{"formula": "C40 TiSi2", "sg": "P6222", "xc": "TM", "enthalpy of formation [eV atom⁻¹]": -0.73, "experiment": "TiSi2 (Fddd): formation enthalpy -171 kJ/mol (solute-solvent drop calorimetry)"}
{"formula": "Y-Ru-Ga compound Y5Ru4Ga", "sg": "P4/mmm, #123", "xc": "PET-OMAD-S (machine-learned potential)", "enthalpy of formation [eV atom⁻¹]": -0.34}
{"formula": "niobium tungsten silicide Nb2WSi2", "sg": "P4/mbm, #127", "xc": "r2SCAN meta-GGA", "enthalpy of formation [eV atom⁻¹]": -0.53}
{"formula": "Ti-Ta-W compound Ti3TaW4", "sg": "Cmm2, #35", "xc": "HSE06 hybrid DFT", "remark": "doubtful: it includes the strain energy of another functional's geometry", "enthalpy of formation [eV atom⁻¹]": 0.04}
{"formula": "titanium tantalum carbide TiTa2C2", "sg": "C2/c, #15", "xc": "PET-OMAD-S (machine-learned potential)", "enthalpy of formation [eV atom⁻¹]": -0.77}
{"formula": "Ge9C", "sg": "R3m, #160", "xc": "vdW-DF3-opt2", "remark": "doubtful: it includes the strain energy of another functional's geometry", "enthalpy of formation [eV atom⁻¹]": 0.27}
{"formula": "lanthanum nickel germanide La3Ni2Ge2", "sg": "Immm, #71", "xc": "PET-OMat-S (machine-learned potential)", "enthalpy of formation [eV atom⁻¹]": -0.66}
{"formula": "beryllium copper sulfide Be3CuS4", "sg": "P-43m, #215", "xc": "DFT-LDA", "remark": "doubtful: it includes the strain energy of another functional's geometry", "enthalpy of formation [eV atom⁻¹]": -0.90}
{"formula": "YClBr2", "sg": "C2/m, #12", "case": "2D sheet, 1 layer thick", "xc": "r²SCAN+D3(BJ)-ATM+SOC", "remark": "doubtful: it includes the strain energy of another functional's geometry", "enthalpy of formation [eV atom⁻¹]": -2.42}
{"formula": "Hf2Co7NiGa6", "sg": "Fmm2", "xc": "r2SCAN meta-GGA", "enthalpy of formation [eV atom⁻¹]": -0.31}
{"formula": "Pt3In2Sb", "sg": "Cmcm", "xc": "HSE06 hybrid DFT", "remark": "doubtful: it includes the strain energy of another functional's geometry", "enthalpy of formation [eV atom⁻¹]": -0.68}
{"formula": "AgTaS3", "sg": "Cmcm", "xc": "DFT (PBEsol)", "enthalpy of formation [eV atom⁻¹]": -0.74}
{"formula": "zinc germanium nitride (ZnGeN2)", "sg": "R3m, #160", "xc": "PET-MAD-S 1.6 (machine-learned potential)", "enthalpy of formation [eV atom⁻¹]": -0.19}
{"formula": "Y2NO", "sg": "R-3m, #166", "xc": "DFT (PBEsol)", "enthalpy of formation [eV atom⁻¹]": -2.51}
{"formula": "Ni3Cu2Ga", "sg": "Cmmm", "xc": "HSE06 hybrid DFT", "remark": "doubtful: it includes the strain energy of another functional's geometry", "enthalpy of formation [eV atom⁻¹]": -0.12}
{"formula": "HgPF6Br", "sg": "P1", "case": "sheet, 1 layer", "xc": "PET-MAD-S 1.6+D3(BJ) (machine-learned potential)", "enthalpy of formation [eV atom⁻¹]": -2.23}